{"compound": "silver aluminium telluride", "space_group": "I4̄2d", "method": "PBE0", "computed max. energy gap near EF [eV]": 2.782, "computed electronic gap between occupied and empty levels [eV]": 2.782, "observed": "band gap 2.3 eV"}
{"compound": "TiVO4", "space_group": "P-421m", "system": "(100) surface, 9.1 Å film", "method": "PBEsol", "remark": "doubtful", "density of electronic states g(E) within roughly 0.2 eV on either side of the Fermi level [states/eV per atom]": 0.233, "spin polarization near EF [%]": 97.53}